According to HSE06@PBE, trigonal InGaAl4N6 (P3m1, no. 156) (+2.4% biaxial strain in the (11-20) plane) has a calculated smallest direct gap of 2.253 eV.
At the MACE-MPA-0 (machine-learned potential) level, HfTi$_{2}$N$_{2}$O (I4mm, No. 107) shows a formation energy of -2.03 eV per atom.
At the HSE03 level, a sheet of PdTa2S5 (remark: doubtful: the step to a band edge, which was taken from another method's bands, may not hold here) shows a calculated band gap of 0.00 eV.
According to PBE+D3(BJ), In$_{3}$P$_{2}$As (P3m1, No. 156) has an elastic constant C44 of 25.19 GPa, a Poisson's ratio (Hill average) of 0.295, a Vickers hardness (empirical estimate) of 4.366 GPa, a longitudinal speed of sound in a polycrystal of 4.467 km/s, a transverse speed of sound in a polycrystal of 2.409 km/s and an elastic Debye temperature of 267.8 K.
At the DFT-r2SCAN level, Ti (Fm$\bar{3}$m, No. 225) shows an elastic constant C44 of 64.61 GPa.
According to DFT-PBE, InAlSb$_{2}$ (P$\bar{4}$m2, No. 115) (+2.4% uniaxial deformation along [001]) has a lowest optical phonon at the zone centre (negative if imaginary) of 52.44 cm⁻¹.
According to DFT (LDA), 3R-TaS$_{2}$ (R3m, No. 160) has an elastic constant C13 of 13.67 GPa, an elastic constant C33 of 72.19 GPa, an elastic constant C44 of 17.14 GPa and a Poisson's ratio (Hill average) of 0.254.
According to DFT-HSE06, Pb$_{2}$BiTaO$_{6}$ (Pmm2, No. 25) has a calculated band gap of 2.19 eV.
Measurements on LuCo3B2 (P6/mmm) find a volume of 10.77 Å³/atom (diffraction). According to MACE-MPA-0 (machine-learned potential), LuCo3B2 (P6/mmm) has a volume of 10.6 Å³ per atom.
According to DFT-PBEsol, In$_{2}$PSb (R$\bar{3}$m, No. 166) has a lattice constant a of 3.937 Å, a lattice constant c of 21.26 Å, a density of 6.672 g/cm³ and a mean distance to the nearest neighbour of 2.809 Å.
Experiment gives unstrained SnO2 (P42/mnm) an electron mass of 0.3 m_e (density-of-states). At the DFT-PBE level, SnO$_{2}$ (Pbcn, No. 60) (lattice fixed to that of TiO$_{2}$) shows an electron effective mass of 0.25 electron masses.
According to DFT-r2SCAN, Nb7Co6 (R-3m) (-1.5% biaxial strain in the (0001) plane) has a density of states within about 0.4 eV of the Fermi level of 1.035 states/eV per atom.
According to DFT-r2SCAN, BiTaC$_{2}$ (P3m1, No. 156) has a density of states within about 0.4 eV of the Fermi level of 0.301 states/eV per atom.
According to DFT-PBE, BaPI (Cc) has a volume of 36.8 Å³ per atom.
In experiments on HfSe2 (P-3m1), the band gap is 1.1 eV. At the WC level, 1T-HfSe$_{2}$ (P$\bar{3}$m1, No. 164) shows a calculated band gap of 0.18 eV.
At the SevenNet-0 (machine-learned potential) level, Na$_{2}$Li$_{2}$TeSe (R3m, No. 160) shows a shear modulus (Hill average) of 8.69 GPa, a Young's modulus (Hill average) of 23.07 GPa, an elastic constant C11 of 32.08 GPa, an elastic constant C12 of 16.72 GPa, an elastic constant C13 of 17.91 GPa and an elastic constant C33 of 31.34 GPa.
At the DFT-PBEsol level, Zn$_{4}$ZrBi$_{2}$As$_{2}$ (P4/mmm, No. 123) shows a density of states within about 0.2 eV of the Fermi level of 0.406 states/eV per atom.
Experiment gives PbS (Fm-3m) a smallest direct gap of 0.41 eV (rocksalt, 300 K). According to GW (G0W0 from LDA), galena (PbS) has a calculated smallest direct gap of 0.843 eV.
At the DFT-PBEsol level, W$_{7}$Mo (P$\bar{4}$m2, No. 115) (-1.5% uniaxial deformation along [110]) shows a density of states within about 0.2 eV of the Fermi level of 0.337 states/eV per atom, an energy relative to the unstrained cell of 3.584 meV/atom and a uniaxial stress, positive in tension of -4.776 GPa.
According to DFT-PBEsol, TiMo2Si6 (C222) (+4.5% shear strain between [010] and [001]) has a density of states within about 0.2 eV of the Fermi level of 0.396 states/eV per atom, an energy relative to the unstrained cell of 12.35 meV/atom and a shear stress of 6.460 GPa.
According to PET-OMat-S (machine-learned potential), WNb$_{3}$ (P4/mmm, No. 123) has a volume of 17.6 Å³ per atom.
Measurements on Fe3Sn (P63/mmc) find a net moment of 1.7 μB/atom (at 2 K, by SQUID magnetometry, on a single crystal). According to DFT (LDA), Fe$_{3}$Sn (Fm$\bar{3}$m, No. 225) has a magnetic moment of 1.31 μB per atom.
According to PBE+U, GdRu$_{2}$B$_{2}$ (Fddd, No. 70) has a calculated gap between filled and empty bands at the mesh's k-points, which can be wider than the band gap (0 if under 0.1 eV) of 0.00 eV.
As measured, Pt3Mn (Pm-3m) has a volume of 14.80 Å³/atom (diffraction). According to DFT (LDA), Cu3Au-type Pt$_{3}$Mn has a volume of 14.2 Å³ per atom.